Within PBE, CrPdAgF6 (#146) is found to have a mean atomic volume of 14.5 Å³ per atom.

Within r2SCAN+rVV10, LaSiSb (#63) is found to have a mean atomic volume of 26.5 Å³ per atom.

Ti2CrF9 (#5) was studied in r2SCAN+U+rVV10, where its mean atomic volume equals 14.7 Å³ per atom.

Within r2SCAN, V2PO4F (Cc) is found to have a mean atomic volume of 12.0 Å³ per atom.

Within HSE06+D3, BaBiO2Cl (Cmcm) is found to have a mean atomic volume of 20.9 Å³ per atom.

Within r2SCAN+rVV10, Na2MnTe2 (Ibam) is found to have a mean atomic volume of 28.7 Å³ per atom.

Within r2SCAN, SnTi3H2 (#131) is found to have a mean atomic volume of 12.6 Å³ per atom.

NaKRbTe3 (#38) was studied in r2SCAN+rVV10, where its mean atomic volume equals 40.1 Å³ per atom.

Within r2SCAN+rVV10, Cd3Bi6Te2Cl8 (#2) (spin-unpolarized) is found to have a mean atomic volume of 30.0 Å³ per atom.

Within r2SCAN, AgMn3C (#221) is found to have a mean atomic volume of 13.5 Å³ per atom.

As measured, BaCu2O2 (I41/amd) has a volume of 16.48 Å³/atom (diffraction). Within r2SCAN, BaCu2O2 (C222) is found to have a mean atomic volume of 19.6 Å³ per atom.

Within r2SCAN, Sr9Ni (R3m) (no spin) is found to have a mean atomic volume of 50.8 Å³ per atom.